Compound	Symmetry	System	Method	Remark	Result	observed
L12 Pt3Sc	-	-	AM05	-	density of states within about 0.4 eV of the Fermi level 0.611 states/eV per atom	-
TiNb2N3	C2/m	-	DFT (PBE)	-	density of states within about 0.4 eV of the Fermi level 0.435 states/eV per atom	-
ReMo2NbS8	P-6m2	+1.6% (0001) biaxial strain, out-of-plane dimension fixed	PBE+D3(BJ)	-	density of states within about 0.4 eV of the Fermi level 0.379 states/eV per atom; spin polarisation near the Fermi level 8.70 %; energy relative to the unstrained cell 5.777 meV/atom; mean in-plane stress, positive in tension 3.630 GPa	-
Nb3HfO8	Pmmm	under biaxial strain of +0.8% in the (001) plane	DFT (PBEsol)	-	density of states within about 0.4 eV of the Fermi level 0.468 states/eV per atom; energy relative to the unstrained cell 2.407 meV/atom; mean in-plane stress, positive in tension 4.232 GPa	-
NiCo3Si8	Cmmm	uniaxial strain ε = +2% along [010]	PW91	-	density of states within about 0.4 eV of the Fermi level 0.261 states/eV per atom	-
BaHfNi4Al6	P6/mmm	+2.4% biaxial strain in the (0001) plane	DFT (PBEsol)	-	density of states within about 0.4 eV of the Fermi level 0.638 states/eV per atom; energy relative to the unstrained cell 9.872 meV/atom; mean in-plane stress, positive in tension 3.596 GPa	-
NbTaHfN3	P21/m	uniaxial strain ε = -1.6% along [100]	WC	-	density of states within about 0.4 eV of the Fermi level 0.302 states/eV per atom	-
NbTa3S7Se	P3m1	under biaxial strain of +3% in the (0001) plane	r²SCAN+SOC	doubtful	density of states within about 0.4 eV of the Fermi level 0.643 states/eV per atom	-
HfWS2Se2	Pm	in the WMoS2Se2 lattice	DFT (r2SCAN)	-	density of states within about 0.4 eV of the Fermi level 0.434 states/eV per atom	-
Fe4MnTa	P-6m2	-	DFT (PBEsol)	-	density of states within about 0.4 eV of the Fermi level 1.058 states/eV per atom; spin polarisation near the Fermi level 2.79 %; largest spin moment on one atom 3.263 μB	-
VS	Cmcm	-	rSCAN	-	density of states within about 0.4 eV of the Fermi level 0.701 states/eV per atom	-
Zr3Al3C5	P63/mmc	-	DFT (LDA)	-	density of states within about 0.4 eV of the Fermi level 0.095 states/eV per atom	-
AuInO	Cmme	-	DFT (PBEsol)	-	density of states within about 0.4 eV of the Fermi level 0.136 states/eV per atom	-
AuPt	Fd-3m	-	DFT (PBEsol)	-	density of states within about 0.4 eV of the Fermi level 0.636 states/eV per atom	-
tennantite (Cu12As4S13)	-	-	DFT (PBEsol)	-	density of states within about 0.4 eV of the Fermi level 0.339 states/eV per atom	-
WHfN2	Pmm2	-	RPBE	-	density of states within about 0.4 eV of the Fermi level 0.074 states/eV per atom	-
Si7C9	Pmm2	at 1 GPa	DFT (LDA)	-	density of states within about 0.4 eV of the Fermi level 0.063 states/eV per atom	-
CsW2N6	Fd-3m	at 5 GPa	PW91	-	density of states within about 0.4 eV of the Fermi level 0.966 states/eV per atom	-
SnMo6S8	R-3	uniaxially strained by +1.6% along [0001], zero transverse strain	DFT (PBEsol)	doubtful	density of states within about 0.4 eV of the Fermi level 0.473 states/eV per atom	-
FeSe	Cmme	-1.2% biaxial strain in the (001) plane	DFT (LDA)	-	density of states within about 0.4 eV of the Fermi level 0.601 states/eV per atom; largest spin moment on one atom 1.601 μB; energy relative to the unstrained cell 2.320 meV/atom; mean in-plane stress, positive in tension -1.754 GPa	-
V4GaS8	F-43m	-	DFT (PBEsol)	-	density of states within about 0.4 eV of the Fermi level 0.536 states/eV per atom; spin polarisation near the Fermi level 4.69 %; largest spin moment on one atom 1.026 μB	V4GaS8 (rhombohedral lacunar spinel, R3m): ordered moment = 0.22 μB (for V, 1.5 K, powder neutron diffraction)
Co6ZrSnGe5	P-6m2	-	rev-vdW-DF2	-	density of states within about 0.4 eV of the Fermi level 0.751 states/eV per atom	-
ZrNbN2	Amm2	-	DFT (r2SCAN)	-	density of states within about 0.4 eV of the Fermi level 0.378 states/eV per atom; energy relative to the Pmma order -14.66 meV/atom	-
Au10CdSn	C2	-	DFT (PBE)	-	density of states within about 0.4 eV of the Fermi level 0.302 states/eV per atom	-
AlW2Ti2C3	P3m1	-	PW91	-	density of states within about 0.4 eV of the Fermi level 0.295 states/eV per atom	-
Ni7Hf4Ge6	Im-3m	under biaxial strain of +4.5% in the (001) plane	DFT (r2SCAN)	-	density of states within about 0.4 eV of the Fermi level 0.667 states/eV per atom; energy relative to the unstrained cell 38.14 meV/atom; mean in-plane stress, positive in tension 9.318 GPa	-
Mn2FePd9	P4/mmm	-	r²SCAN+rVV10	doubtful	density of states within about 0.4 eV of the Fermi level 0.669 states/eV per atom; spin polarisation near the Fermi level -34.64 %	-
Ti2NbHfO8	P-4m2	-	DFT (PBE)	doubtful	density of states within about 0.4 eV of the Fermi level 0.339 states/eV per atom; spin polarisation near the Fermi level 68.25 %	-
W3N8	Cmmm	under biaxial strain of +1% in the (100) plane	SCAN	-	density of states within about 0.4 eV of the Fermi level 0.764 states/eV per atom	-
Ti2TaC2Si	P-6m2	-	DFT (PBE)	doubtful: the average over energy may be far from the value at the Fermi level itself, and can even change the other way	density of states within about 0.4 eV of the Fermi level 0.367 states/eV per atom	-
Sn2Ti2S5Se3	Pm	uniaxially strained by -2.4% along [100], zero transverse strain	r²SCAN+D3(BJ)	doubtful: the average over energy may be far from the value at the Fermi level itself, and can even change the other way	density of states within about 0.4 eV of the Fermi level 0.194 states/eV per atom	-
Ti3HfSi4	P21/m	under biaxial strain of -1.5% in the (001) plane	WC	-	density of states within about 0.4 eV of the Fermi level 0.385 states/eV per atom	-